r2SCAN+rVV10 predicts that CsNaNbCl6 in P-31c has a volume per atom of 33.4 A^3/atom. r2SCAN+U predicts that monoclinic Tl2NpI4Br2 in C2/m has a volume per atom of 41.7 A^3/atom. r2SCAN+rVV10 gives tetragonal Pb9O4Br10 in P4/n a volume per atom of 27.2 A^3/atom. DFT-r2SCAN predicts that Sc4PbC2Bi in P-6m2 has a volume per atom of 18.8 A^3/atom. DFT-r2SCAN predicts that CaHgPb in P63/mmc has a volume per atom of 28.5 A^3/atom. Experiment gives it a volume of 25.62 Å³/atom (diffraction). DFT-r2SCAN predicts that cubic Fr2RbAsF6 in Fm-3m has a volume per atom of 21.4 A^3/atom. DFT-r2SCAN gives orthorhombic Y4Ni3Rh in Pmm2 a volume per atom of 20.4 A^3/atom. r2SCAN+rVV10 predicts that rhombohedral Bi7Sb3 in R3m has a volume per atom of 34.2 A^3/atom. r2SCAN+U predicts that triclinic CuNi2TeO6 in P1 has a volume per atom of 10.5 A^3/atom. r2SCAN+rVV10 predicts that monoclinic K3CeTb2S6 in C2/m has a volume per atom of 26.4 A^3/atom. DFT-r2SCAN predicts that La2Fe3Sn5 in C2/m has a volume per atom of 22.8 A^3/atom. r2SCAN+rVV10 predicts that monoclinic K2NdTbSe4 in P2/m has a volume per atom of 29.6 A^3/atom.